First-principles data

Compound	Symmetry	Case	Theory	Atomic volume [A^3/atom]	observed
SrPbCdO₂Br₂	Cm, no. 8	-	HSEsol	22.4	-
Mg₂As₂O₇	C2/m, no. 12	P = 15 GPa	DFT-r2SCAN	10.6	Mg2As2O7 (C2/m) at ambient pressure: volume 11.77 Å³/atom (diffraction)